Crystal & Symmetry & System & observed & Functional & Remark & Result \\
\hline
Cu2Sb-type manganese aluminum germanide & P4/nmm & - & ordered moment 1.4 μB (powder, for Mn, neutron diffraction) & HSE06 & - & density of states within about 0.2 eV of the Fermi level 0.261 states/eV per atom; spin polarisation near the Fermi level -12.17 %; largest spin moment on one atom 3.848 μB \\
VBAsO & P4/nmm & - & - & r²SCAN & - & density of states within about 0.2 eV of the Fermi level 0.320 states/eV per atom; spin polarisation near the Fermi level 82.80 %; largest spin moment on one atom 2.341 μB \\
CoNiSi2 & P21 & +2.4% (010) biaxial strain & - & r²SCAN & doubtful: the average over energy may be far from the value at the Fermi level itself, and can even change the other way & density of states within about 0.2 eV of the Fermi level 0.389 states/eV per atom \\
Co2TaAl & P4/mmm & - & - & PBEsol+SOC & - & density of states within about 0.2 eV of the Fermi level 0.723 states/eV per atom \\